Simulation summary

Al1 Hf2 O3 (space group Amm2); r2SCAN; net magnetization: 0.00 μB/atom
C2 Cu1 Mn1 O6 (space group P2/c); r²SCAN+U; max. atomic moment: 4.27 μB; magnetization: 0.00 T; energy change from FM to the most stable non-FM ordering: -11 meV per magnetic atom
P4 Sc2 Sr3 (space group Pnma); r2SCAN; net magnetization: 0.00 μB/atom
F15 Fe3 Mo2 (space group C2/m); r²SCAN+U; theoretical density: 3.13 g cm⁻³
Al3 Ge3 Ni1 (space group Cmcm); r2SCAN; formation energy from the elements: -0.16 eV per atom
Mn3 V1 Zr2 (space group P6$_3$/mmc); r2SCAN (remark: the magnetic order is undecided); net magnetization: 0.67 μB/atom
N3 Nb1 Sn1 Sr1 (space group Pnma); r2SCAN; formation energy from the elements: -0.73 eV per atom
Ag3 Nb1 Ni1 O5 (space group P$\bar{1}$); r²SCAN+U; formation energy from the elements: -1.40 eV per atom
La2AgTiO6 (space group P21/c); HSE06; formation energy from the elements: -2.72 eV per atom
Fe1 H1 Mn1 O3 (space group Pbcn); r²SCAN+U+rVV10; max. atomic moment: 4.12 μB; magnetization: 0.00 T; energy change from FM to the most stable non-FM ordering: -98 meV per magnetic atom
ZrGa3 (space group I4/mmm), no spin; r2SCAN; formation energy from the elements: -0.51 eV per atom
Cu2 Ga2 Se5 Ta1 (space group P1); r²SCAN+rVV10; mean atomic volume: 21.4 Å³ per atom
Al1 Li1 Mg2 Te4 (space group I$\bar{4}$2m); the Wannier-Mott model (on r²SCAN's masses and permittivity) (remark: by the Wannier-Mott model); theoretical exciton binding energy E$_b$ accounted for in the optical band gap: 0.11 eV
N5 Nb1 Sr1 Zr2 (space group C2/m); r2SCAN; mean atomic volume: 13.1 Å³ per atom
Mn4 Os1 Tc3 (space group Pm); r2SCAN; theoretical density: 10.55 g cm⁻³; atomization energy per atom: 4.99 eV per atom; DOS at E$_F$: 0.78 per eV per atom
BeSi2O5 (space group Ccc2); r²SCAN+rVV10; mean atomic volume: 11.4 Å³ per atom
Mn8Si (space group P21/m); r2SCAN; formation energy from the elements: -0.10 eV per atom
(110)-oriented Mg1 Pt7 surface (space group Fm$\bar{3}$m); r2SCAN; surface formation energy: 1.90 J m-2
Cd1 Lu6 O12 Sn1 (space group P1); HSE06; net magnetization: 0.00 μB/atom
Ir5 Mn8 Ti1 (space group Cmmm); r2SCAN; bulk modulus B: 173 GPa
Cu1 Fe1 O2 (space group I$\bar{4}$m2); r²SCAN+U; mean atomic volume: 14.2 Å³ per atom [experimental value: Cu1 Fe1 O2 (R-3m): volume 11.41 Å³/atom (diffraction)]
Bi2IrVTe6 (space group R-3m); r²SCAN+rVV10 (remark: the magnetic order is undecided); max. atomic moment: 2.60 μB; magnetization: 0.12 T; abs(P(E$_F$)): 40 %; energy change from FM to the most stable non-FM ordering: 0.0 meV per magnetic atom
Al1 Os3 Tc4 (space group Pm); r2SCAN; formation energy from the elements: -0.16 eV per atom
MnTi3Se6S2 (space group C2/m), element: Mg; r²SCAN+rVV10; theoretical specific capacity for magnesium insertion: 70 mAh/g